[HSE06] CaFe2O4-type BaLa2O4: formation energy = -3.2 eV/atom
[r²SCAN] RbNbTeO6 in Ima2: energy above competing phases = -97 meV/atom
[r²SCAN] Ruddlesden-Popper Sr2TiO4 in I4/mmm, no spin: formation energy = -3.3 eV/atom; vs expt.: Sr2TiO4 (I4/mmm): formation enthalpy = -2288 kJ/mol (298 K, Kubaschewski's thermochemical tables)
[r²SCAN] KMn3Sb4 (10-13) in P-3m1: surface energy = 0.5 J/m2
[r2SCAN, at 300 K with vibrations] LiLa2LuSi2O8F2 in P21: volume at 300 K with vibrations by r2SCAN = 12.94 Å³ per atom
[r²SCAN] MnFe2Co3 (01-12) in P-3m1: surface energy = 2.7 J/m2
[HSE06] K2MgSiTe2Se2 in P-42_1m: calculated least direct gap = 2.54 eV, calculated band gap with spin-orbit coupling = 2.32 eV
[r²SCAN] TbThPd in P4_2/mcm: shear modulus = 19 GPa, Young's modulus = 52 GPa
[r²SCAN] Mg3Ni5Pt (0001) in P6_322: surface energy = 1.8 J/m2
[r²SCAN] bismuth oxide (Bi2O3) in Fd-3m: shear modulus = 19 GPa, Young's modulus = 47 GPa; vs expt.: Bi2O3 (β (tetragonal)): Young's modulus = 90 GPa (490 nm film on fused quartz, (021) oriented, nanoindentation)
[r2SCAN+rVV10] Mn2Ga2S5 in P-3m1: barrier to sliding = 1.62 meV/Å²
[r2SCAN+rVV10] Li4Al3Sb2Te2I3 in I-4m2: density = 3.87 g/cm³, energy above competing phases = 11 meV/atom, cohesive energy = 3.21 eV/atom
[r²SCAN] CsNaCa6Ge2As2 in P2/m: bulk modulus = 23 GPa
[r²SCAN] YHf6N9 (0001) in R-3 (remark: may be polar): surface energy = 2.1 J/m2
[r²SCAN] Ni4VW3O16 in C2 (remark: the magnetic order is undecided): net magnetic moment = 0.0 μB/atom
[r²SCAN] PtSnTe in Pbca: net magnetic moment = 0.0 μB/atom
[r²SCAN] palladium(II) fluoride (PdF2) in I4/m: shear modulus = 8 GPa, Young's modulus = 22 GPa
[HSE06] Ag2Al6AsP3S4 in Pmc2_1: calculated band gap = 2.9 eV
[r²SCAN] AcB2C in R-3m: volume = 14 Å³/atom
[r²SCAN] Pa2U2Hf5P10 in P-1: largest atomic moment = 2.09 μB, magnetisation = 0.00 T, size of the spin polarisation at Fermi level = 0.00 %, lead of parallel spins over the best other order = -5 meV per magnetic atom
[r2SCAN+rVV10] Ge2Te5 in R-3m: calculated band gap = 0.0 eV
[r2SCAN+rVV10] SrAgCuGeS4 in I-4: density = 4.56 g/cm³, energy above competing phases = 15 meV/atom, cohesive energy = 4.11 eV/atom
[PBEsol] ditantalum silicide (Ta2Si) in I4/mcm: volume = 16 Å³/atom
[HSE06] PrRhTe in F-43m (remark: 4f levels left out): calculated least direct gap = 1.40 eV, calculated band gap with spin-orbit coupling = 1.16 eV
[r²SCAN] chromium (Cr) in Im-3m: density = 6.65 g/cm³, cohesive energy = 3.49 eV/atom, states at Fermi level = 0.103 per eV per atom; vs expt.: density = 7.19 g/cm³ (wrought metal), cohesive energy = 95 kcal/mol (298 K)
[r2SCAN+rVV10] Ba3VSe5 in P-3c1: density = 5.74 g/cm³, energy above competing phases = 7 meV/atom, cohesive energy = 4.68 eV/atom
[r2SCAN+rVV10] SiC2H3F3 in Pma2: density = 1.97 g/cm³, energy above competing phases = 62 meV/atom, cohesive energy = 4.80 eV/atom
[HSE06] Sr3Cu2Sc2O5Te2 in I4/mmm: calculated least direct gap = 2.85 eV, calculated band gap with spin-orbit coupling = 2.56 eV
[r²SCAN] skutterudite Co2Ge3S3: density = 5.60 g/cm³, energy above competing phases = -73 meV/atom, cohesive energy = 4.14 eV/atom; vs expt.: CoGe1.5S1.5 (alloy, skutterudite-type, ordered anions, R3): density = 5.57 g/cm³ (298 K, X-ray density)
[r²SCAN] NaSr3Ti4O12 in Im-3m: shear modulus = 113 GPa, Young's modulus = 281 GPa
[r2SCAN, without spin-orbit coupling, averaged at 300 K, over all directions] BeGa23Nb5PO48 in Cm: mean hole mass = 24.19 mₑ
[r²SCAN] Pd5Ge4 in R-3: volume = 16 Å³/atom